Simulation summary

According to SG4, Mg2HgZn5S8 (space group P3m1) has a calculated lowest direct bandgap of 1.143 eV.

Experimentally, unstrained WIr (Pmma) has a volume of 14.78 Å³/atom (diffraction). According to DFT-HSE06, B19 WIr (-0.75% (100) biaxial strain) has an atomic volume of 14.6 A^3/atom.

At the DFT-PBEsol level, Zr4CB3 (space group P2/m) shows an enthalpy of formation of -0.52 eV atom⁻¹.

At the r2SCAN+SOC level, Cu2ZnHfSe4 (space group I-42m) shows an enthalpy of formation of -0.74 eV atom⁻¹.

According to DFT-r2SCAN, HfPd₂Pt (space group P4/mmm) has an atomic volume of 15.9 A^3/atom.

At the PET-MAD-S 1.6+D3(BJ) (machine-learned potential) level, Hf₂S₃Se (space group C2/m) (remark: without LO-TO splitting) shows a highest optical phonon frequency at Γ of 318 cm-1.

Measurements on unstrained ZrSi (phase not stated) find a band gap of 0 eV (metallic, no gap). At the DFT-PBEsol level, β-ZrSi (space group Cmcm) (+1% biaxial strain in the (010) plane) shows a calculated energy gap of 0.00 eV.

As measured, ZnS (β, zincblende, F-43m) has a band gap of 3.84 eV. At the HSE12 level, 18R-ZnS (space group R3m) shows a calculated energy gap of 3.76 eV.